Simulation summary

1. RbCuTe (P4/nmm): GW (G0W0 from PBE) calculated smallest direct gap 0.691 eV
2. LaNaO6Zr2 (Amm2, orthorhombic): revPBE (remark: doubtful: it includes the strain energy of another functional's geometry) formation energy -3.0 eV/atom
3. SnSe (Fm-3m), on the lattice of GeSe: PET-OMat-S (machine-learned potential) elastic constant C11 264.7 GPa, elastic constant C12 15.18 GPa, elastic constant C44 -7.06 GPa
4. CoRh (Cmcm, orthorhombic): PBE (remark: not the ground state) calculated band gap 0.0 eV
5. hafnium orthosilicate (Cmmm, orthorhombic): GW (G0W0 from PBE) calculated band gap 3.7 eV [experiment: HfSiO4 (amorphous): band gap 6.0 eV]
6. Ba2I2S (Ibam, orthorhombic): PBE formation energy -2.0 eV/atom
7. Cu2Mn3NiO8 (R-3m, rhombohedral): PBE+U lattice constant a 5.964 Å, lattice constant c 14.54 Å
8. wurtzite mercuric telluride (P63mc, hexagonal), optimized starting from the Cmc2_1 phase: PBEsol volume 35 Å³/atom [experiment: HgTe (F-43m): volume 33.70 Å³/atom (diffraction)]
9. Ir4SiGe3 (Pm): LDA density of states within about 0.2 eV of the Fermi level 0.534 states/eV per atom
10. O3-NaCoO2 (R-3m), at 15 GPa: SCAN volume 9 Å³/atom
11. SSe3W2 (Cm, monoclinic), (100) plane strained biaxially by +1.5%: HSE06@PBE calculated band gap 1.3 eV
12. AsGaInP (Cm, monoclinic), (010) plane strained biaxially by -2%: HSE06@PBE calculated band gap 0.9 eV